PtMn₃ in Pm3̄m was studied in SevenNet-l3i5 (machine-learned potential), where its longitudinal speed of sound in a polycrystal equals 5.556 km/s, its transverse speed of sound in a polycrystal equals 2.617 km/s and its elastic Debye temperature equals 379.1 K.
CaCr₄S₈ in R3̄m (spins alternating (10-10) planes) was studied in HSEsol, where its net moment equals 0.0 μB/atom.
Within SevenNet-0 (machine-learned potential), ScInN2 in P4/mmm is found to have a volume of 12 Å³/atom.
BaSrHfSnO₆ in Pmmm was studied in HSE06@PBE, where its calculated smallest direct gap equals 5.388 eV.
Within PBE+D3, a nanosheet of In₂STe₂ (remark: doubtful) is found to have a work function of 5.7 eV.
willemite-II silicon nitride in I4̄3d (-2% biaxial strain in the (001) plane) was studied in DFT (PBEsol), where its density equals 3.526 g/cm³, its mean distance to the nearest neighbour equals 1.736 Å, its shortest distance from N to its first shell of neighbours equals 1.735 Å, its longest distance from N to its first shell of neighbours equals 1.741 Å and its strain normal to the (001) plane equals 2.238 %. Experiment gives unstrained Si3N4 (amorphous) a density of 3.1 g/cm³.
LiYS₂ in R3̄m was studied in DFT (PBEsol), where its density equals 3.388 g/cm³, its mean distance to the nearest neighbour equals 2.692 Å, its lattice constant a equals 3.862 Å, its lattice constant c equals 18.21 Å and its mean distance from the Li site to its 6 nearest neighbours equals 2.687 Å. In the lab, LiYS2 (R-3m) shows a = 3.898, c = 18.56 Å.
Within HSE06@PBE, Ga₂Al₂P₃As in Pm (+3.6% biaxial strain in the (100) plane, other dimensions held) is found to have a calculated smallest direct gap of 1.720 eV.
Within DFT (PBEsol), Sc5AlN6 in R32 is found to have a mean electron mass of 0.41 m_e.
In6GaN2As5 in R3m was studied in PET-MAD-S 1.6 (machine-learned potential), where its volume equals 24 Å³/atom.
Within DFT (PBEsol), Fe₄PbSi₃ in R3 is found to have a density of states within about 0.2 eV of the Fermi level of 0.869 states/eV per atom, a spin polarisation near the Fermi level of -74.57 % and a largest spin moment on one atom of 1.499 μB.
Pb₂TiSnO₆ in P4/mmm was studied in MACE-MPA-0 (machine-learned potential), where its volume equals 13 Å³/atom.